[HSEsol] Zn₄GeSe₅ (#79): average volume per atom = 20 A^3/atom
[r2SCAN] NaLi2AsBr6 (R-3): average volume per atom = 27 A^3/atom
[PBEsol] MnPdLaGe₂ (#119), at p = 20 GPa: average volume per atom = 16 A^3/atom
[HSE06] In₄MgAs₄Se (#160): average volume per atom = 28 A^3/atom
[PET-MAD-S 1.6 (machine-learned potential)] InPtAu₂ (#139): average volume per atom = 18 A^3/atom
[r2SCAN] C54-titanium disilicide, (010) biaxial strain, ε = +1%: average volume per atom = 14 A^3/atom; vs measured: unstrained TiSi2 (Fddd): volume 14.14 Å³/atom (diffraction)
[PET-OMAD-S (machine-learned potential)] Al₃PAs₂ (#156), +1% [11̄00] uniaxial strain: average volume per atom = 22 A^3/atom
[WC] Al₂ZnMgSr (#119): average volume per atom = 23 A^3/atom